Simulation summary

## trigonal Zn4CdMgO6 (No. 156)
MACE-MPA-0 (machine-learned potential) results
c44: 28.06 GPa
polycrystalline Poisson's ratio ν (Hill average): 0.366
polycrystalline P-wave velocity: 5.540 km/s
polycrystalline shear wave velocity: 2.546 km/s
Debye temperature ΘD from the average sound velocity: 362.8 K

## tetragonal MgAlCH (No. 123)
SevenNet-0 (machine-learned potential) results
remark: doubtful: it relaxed to a cell whose proportions differ from the given one's by over 8%
c44: 56.04 GPa

## hexagonal PdMoGe (No. 189)
PET-OMAD-S (machine-learned potential) results
c44: 96.87 GPa
polycrystalline Poisson's ratio ν (Hill average): 0.337
polycrystalline P-wave velocity: 5.492 km/s
polycrystalline shear wave velocity: 2.724 km/s
Debye temperature ΘD from the average sound velocity: 370.3 K

## hexagonal Tl3Cl2Br (No. 187)
MACE-MPA-0 (machine-learned potential) results
c44: 7.22 GPa

## trigonal Mo2HfN3 (No. 164)
PET-OMat-S (machine-learned potential) results
c44: 158.1 GPa
polycrystalline Poisson's ratio ν (Hill average): 0.349
polycrystalline P-wave velocity: 6.277 km/s
polycrystalline shear wave velocity: 3.023 km/s
Debye temperature ΘD from the average sound velocity: 459.7 K

## CsCl-type LaAg (No. 221)
PBE results
c44: 21.72 GPa
polycrystalline Poisson's ratio ν (Hill average): 0.377
polycrystalline P-wave velocity: 3.071 km/s
polycrystalline shear wave velocity: 1.365 km/s
Debye temperature ΘD from the average sound velocity: 150.8 K
experiment: C44 20.9 GPa (270 K, elastic constant measurement), Debye temperature 125 K (cubic, calorimetric)

## tetragonal GaNaTe2 (No. 140)
PBEsol results
c44: 11.33 GPa
polycrystalline Poisson's ratio ν (Hill average): 0.322

## trigonal Bi2Hg3 (No. 164)
PET-OMAD-S (machine-learned potential) results
remark: doubtful: it relaxed to a cell whose proportions differ from the given one's by over 8%
c44: 12.83 GPa

## Ba2VNiO6 (P4/mmm)
PET-OMat-S (machine-learned potential) results
c44: 85.28 GPa

## trigonal CrTaN2 (No. 164)
SevenNet-l3i5 (machine-learned potential) results
c44: 127.7 GPa
polycrystalline Poisson's ratio ν (Hill average): 0.271
polycrystalline P-wave velocity: 6.163 km/s
polycrystalline shear wave velocity: 3.457 km/s
Debye temperature ΘD from the average sound velocity: 537.2 K

## Ge5Sn7 (P3m1)
GFN1-xTB (tight binding) results
c44: 16.26 GPa
polycrystalline Poisson's ratio ν (Hill average): 0.393
empirically estimated Vickers hardness: 1.976 GPa
polycrystalline P-wave velocity: 3.651 km/s
polycrystalline shear wave velocity: 1.532 km/s
Debye temperature ΘD from the average sound velocity: 166.7 K

## tetragonal RuCoGeAl (No. 99)
MACE-MPA-0 (machine-learned potential) results
c44: 89.78 GPa
polycrystalline Poisson's ratio ν (Hill average): 0.304
polycrystalline P-wave velocity: 6.361 km/s
polycrystalline shear wave velocity: 3.374 km/s
Debye temperature ΘD from the average sound velocity: 481.1 K

## tetragonal Nb3PbBa2O9 (No. 123)
SevenNet-0 (machine-learned potential) results
c44: 47.79 GPa
polycrystalline Poisson's ratio ν (Hill average): 0.325
polycrystalline P-wave velocity: 5.960 km/s
polycrystalline shear wave velocity: 3.034 km/s
Debye temperature ΘD from the average sound velocity: 418.2 K

## Cr2FeRuN (P4/mmm)
SevenNet-l3i5 (machine-learned potential) results
c44: 18.67 GPa

## hexagonal FeMnSb (No. 189)
PET-OMat-S (machine-learned potential) results
c44: 35.29 GPa
polycrystalline Poisson's ratio ν (Hill average): 0.410
polycrystalline P-wave velocity: 3.902 km/s
polycrystalline shear wave velocity: 1.524 km/s
Debye temperature ΘD from the average sound velocity: 205.1 K

## tetragonal PtCo4Fe3 (No. 139)
EAM (force field) results
remark: doubtful: it relaxed to a cell whose proportions differ from the given one's by over 8%
c44: 132.5 GPa
polycrystalline Poisson's ratio ν (Hill average): 0.343
polycrystalline P-wave velocity: 5.441 km/s
polycrystalline shear wave velocity: 2.662 km/s
Debye temperature ΘD from the average sound velocity: 395.9 K